First-principles data

With HSE06, we obtain for Pd3S2Te (R32) a calculated E_g of 0.00 eV.

In the lab, CoSe2 (Pa-3) shows a band gap of 0 eV (a metal, no gap). With HSE03, we obtain for CoSe2 (C2/m) a calculated E_g of 0.00 eV.

Calculations on Si2GeSn (Ama2) with r²SCAN yield a calculated E_g of 0.00 eV.

With PBEsol, we obtain for a (110) slab of La2Ni3 (Cmce) (slab thickness = 8.8 Å) a calculated E_g of 0.00 eV.

As measured, bulk OZn (phase not stated) has a band gap of 3.37 eV (bulk literature value). Calculations on a (110) slab of OZn (I4/m) (slab thickness = 5.8 Å) with GW (G₀W₀@PBEsol) yield a calculated E_g of 4.04 eV.

With HSE06, we obtain for a (11-20) slab of Cs2F6Tc (P-3m1) (slab thickness = 12.4 Å) a calculated E_g of 0.00 eV.

Calculations on CuAg3Mo2Te8 (F222) with rev-vdW-DF2 yield a calculated E_g of 0.00 eV.

Calculations on an isolated sheet of NiSTe (P3m1) (1 ML) with HSE06+D3(BJ) yield a calculated E_g of 0.00 eV.

Calculations on Mg3NiPd2Ga3 (P-62m) with r2SCAN-L yield a calculated E_g of 0.00 eV.

Calculations on a (100) slab of Ge2HfTa2 (P4/mbm) (slab thickness = 13.9 Å) with PBEsol yield a calculated E_g of 0.00 eV.

Calculations on a (110) slab of Ag3RhZn4 (P4/mmm) (slab thickness = 4.3 Å) with HSE06 yield a calculated E_g of 0.00 eV.

With HSE06, we obtain for Ca3MgGe8O20 (Pm) a calculated E_g of 4.69 eV.

Calculations on the (110) surface of Ta2MoGa (P4/mmm) (7.0 Å film) with HSE06 yield a calculated E_g of 0.00 eV.

Calculations on BaAuGa (P213) with PBEsol yield a calculated E_g of 0.00 eV.

With HSE06, we obtain for the (100) surface of GaAl2PAs2 (Immm) (5.4 Å film) a calculated E_g of 0.00 eV.

Calculations on Ge5Ni2Pt6Si3Sr4 (Fmm2) with HSE06 yield a calculated E_g of 0.00 eV.

Calculations on a (010) slab of Cu2InSSe2 (Cc) (slab thickness = 5.9 Å) with HSE12s yield a calculated E_g of 0.00 eV.

With r²SCAN, we obtain for a (001)-oriented film of Ag4Au (≈10-Å-thick layer, film plane {100} in the underlying cubic frame, outermost Ag exchanged for Li) a calculated E_g of 0.00 eV.

With r²SCAN, we obtain for C6MoTa4V (C2/m) a calculated E_g of 0.00 eV.

With HSE06, we obtain for a (100) slab of Au5Cu4Ga2 (C2/m) (slab thickness = 4.3 Å) a calculated E_g of 0.00 eV.

Calculations on Bi2MnP2Ru (Pm) with HSE06 yield a calculated E_g of 0.00 eV.

With HSE06, we obtain for the (100) surface of Ti4NbN4 (I4/m) (13.3 Å film) a calculated E_g of 0.00 eV.

With rev-vdW-DF2, we obtain for a (101) slab of AuCa4Zn (P4/mmm) (slab thickness = 10.5 Å) a calculated E_g of 0.00 eV.

With optB88-vdW, we obtain for the (100) surface of Ca2IrPdZn (Imm2) (6.2 Å film) a calculated E_g of 0.00 eV.

With HSE06, we obtain for a (010) slab of InSr3Zn (Cmcm) (slab thickness = 10.8 Å) a calculated E_g of 0.00 eV.

With HSE06, we obtain for a (010)-oriented film of Mg2SiZn (thickness ≈ 8 Å, indices referred to the ordered cell, Cd substituted for the outermost Mg) a calculated E_g of 0.00 eV.

Calculations on Sc2Ge (P4/nmm) with PBEsol yield a calculated E_g of 0.00 eV.

Calculations on CoMo2Nb2Ti (I4/mmm) with HISS yield a calculated E_g of 0.00 eV.

Calculations on a (10-10) slab of Ge2Pd6S (P-62m) (slab thickness = 6.0 Å) with HSE06 yield a calculated E_g of 0.00 eV.

Calculations on a (010) slab of BaCu2P4 (Fddd) (slab thickness = 12.6 Å) with HSE06 yield a calculated E_g of 0.00 eV.

Calculations on Ge4S3Sn2Te3 (Pm) with HSE06 yield a calculated E_g of 0.50 eV.

As measured, N4Si3 (Fd-3m) has a band gap of 4.8 eV (cubic spinel, powder, soft X-ray absorption and emission spectroscopy). With HSE06, we obtain for γ-N4Si3 (Fd-3m) a calculated E_g of 4.79 eV.